First-principles data

Crystal & Space group & Case & measured & Functional & Remark & Result \\
\hline
CoCu$_{3}$ & Pm$\bar{3}$m, cubic & - & - & DFT-PBE & - & modulus of rigidity (Hill average) 50.43 GPa; aggregate Young's modulus Y (VRH) 135.9 GPa; largest normal-mode wavenumber at the simulation cell's Brillouin-zone center 245.9 1/cm; largest local magnetic moment (spin contribution) 1.403 μB; mixing energy relative to Cu and Co in the Fm$\bar{3}$m structure 174.9 meV/atom; ν$_{H}$ 0.347 \\
Si$_{3}$GeSn$_{2}$ & Imm2, orthorhombic & - & - & DFT-r2SCAN & - & CBM effective mass 0.27 mₑ \\
HfTiS$_{4}$ & P$\bar{3}$m1, trigonal & $\mathrm{Ti_{Hf}}$[0], 24-atom cell, μ$_{i}$ = μ$_{i}$(pure element) & - & DFT (LDA) & doubtful: it includes the strain energy of another functional's geometry & defect formation enthalpy ΔH$_{f}$ 0.72 eV \\
defect chalcopyrite ZnIn$_{2}$Te$_{4}$ & - & - & band gap = 1.4 eV (roughly, a direct gap, at an unstated temperature, by optical absorption) & r²SCAN0 & - & calculated largest E$_{g}$ near the Fermi energy 2.743 eV; calculated E$_{LUMO}$ − E$_{HOMO}$ 2.743 eV \\
MgZnO$_{2}$ & P3m1, trigonal & - & MgZnO2 (alloy, P63mc): band gap = 4.5 eV (film) & optB88-vdW & - & calculated largest E$_{g}$ near the Fermi energy 1.892 eV; calculated E$_{LUMO}$ − E$_{HOMO}$ 1.892 eV \\
L10 NiFe & - & (110) slab, thickness t = 7.0 Å & - & DFT-PBEsol & - & specific surface energy 2.76 J/m² \\
Pb3ZrTi2O9 & Pm & neutral Pb vacancy (6-fold site), 30-atom cell, from the pure elements & - & vdW-DF-cx & - & defect formation enthalpy ΔH$_{f}$ 4.71 eV \\
4H-SnS$_{2}$ & P6$_{3}$mc, hexagonal & atomically thin sheet, 1-layer slab & SnS2 (P-3m1): electron affinity = 4.24 eV & r²SCAN+rVV10 & - & CBM depth below vacuum 5.18 eV \\
Al$_{2}$AsSb & P3m1, trigonal & (11$\bar{2}$0) slab, thickness t = 8.4 Å & - & GLLB-SC & - & calculated energy band gap 2.53 eV \\
Y$_{2}$Sc$_{3}$N$_{5}$ & C2/m, monoclinic & $\mathrm{Ti_{Sc}}$ (site 1 of 2), on 1 of 9 sublattice sites & - & PET-MAD-S 1.6 (machine-learned potential) & - & energy of substitution 0.55 eV \\
SnSi$_{2}$CGe$_{2}$ & Imm2, orthorhombic & $\mathrm{V_{Si}}$[0] (next to 4 Ge), 30-site supercell & - & DFT (LDA) & - & electronic DOS in a window of about ±0.4 eV centered on the Fermi energy 0.177 states/eV per atom \\
YIn$_{2}$GaN$_{4}$ & Cm, monoclinic & - & - & HSE06@PBE & - & calculated minimum direct band gap 1.493 eV \\